DFT results

Calculations on GeBiSb₃Te₇ [P3m1] with rVV10 (remark: doubtful: the gap is so narrow that the bands may be inverted) yield a hole effective mass (harmonic mean over directions) of 0.058 mₑ.
With DFT-PBEsol, we obtain for wurtzite InN a minimum optical phonon frequency ω_min at the Γ point (imaginary modes negative) of 83.68 cm⁻¹.
Calculations on TaNb₂CN₂ [Imm2] with SCAN yield a D(E) averaged from about 0.2 eV below to about 0.2 eV above EF of 0.263 states/eV per atom.
Calculations on ScGaO₃ [P6₃/mmc] (+2% biaxial strain in the (0001) plane) with DFT-PBE yield an electron effective mass of 0.36 mₑ.
Calculations on WZrS4 [P-6m2] with optB88-vdW yield a calculated bandgap energy of 0.00 eV.
Calculations on W3ReS8 [P-6m2] (at 1.5 GPa) with PBE+D3(BJ) yield a V/N of 16.8 Å³/atom.
Calculations on AlCl₃ [C2/m] (-1.5% biaxial strain in the (001) plane) with PBE+D3(BJ) yield a V/N of 21.8 Å³/atom. In the lab, unstrained AlCl3 (C2/m) shows a volume of 22.09 Å³/atom (diffraction).
With SevenNet-l3i5 (machine-learned potential), we obtain for VFe₃N [Pm3̄m] a speed of sound (longitudinal, polycrystalline) of 5.417 km s⁻¹, a transverse elastic wave velocity in the polycrystal of 2.660 km s⁻¹ and a Debye temperature from elastic constants of 410.6 K.
With DFT (r2SCAN), we obtain for MgCuPCl [Pmm2] (at 1.5 GPa) a D(E) averaged from about 0.2 eV below to about 0.2 eV above EF of 0.227 states/eV per atom and a mean Fermi speed of 4.946 10⁵ m/s.
With DFT-PBEsol, we obtain for WTa₆ [Fmmm] a calculated bandgap energy of 0.00 eV.
With PBE+D3(BJ), we obtain for ideal β-cristobalite SiO₂ (-2.4% uniaxial strain along [001]) a calculated bandgap energy of 6.22 eV. When unstrained SiO2 (phase not stated) is measured, the band gap is 8.6 eV (bulk).
Calculations on InS [P6̄m2] (-1.5% biaxial strain in the (0001) plane) with B3PW91 yield a calculated minimum direct band gap of 2.173 eV. Measurements on unstrained InS (orthorhombic, Pnnm) find a smallest direct gap of 2.58 eV (single crystal, 10 K, optical absorption).
With GW (G₀W₀@PBE), we obtain for oldhamite (CaS) (+2.25% shear strain between [110] and [001]) a calculated minimum direct band gap of 5.009 eV. When unstrained CaS (Fm-3m) is measured, the smallest direct gap is 5.3 eV.
Calculations on 4H-SiC with DFT (LDA) (remark: doubtful: it includes the strain energy of another functional's geometry) yield an enthalpy of formation of -0.28 eV per atom. In the lab, it shows a formation enthalpy of -66.6 kJ/mol, or -0.345 eV/atom (4H).
Calculations on L12 TaCo₃ [Pm3̄m] (-1.5% biaxial strain in the (110) plane) with EAM (force field) yield a V/N of 12.1 Å³/atom. In experiments on unstrained TaCo3 (Pm-3m), the volume is 12.36 Å³/atom (diffraction).
With DFT-PBEsol, we obtain for MgH₂SeO₅ [C2/c] (on the lattice of MgH2SO5) a minimum optical phonon frequency ω_min at the Γ point (imaginary modes negative) of 54.10 cm⁻¹.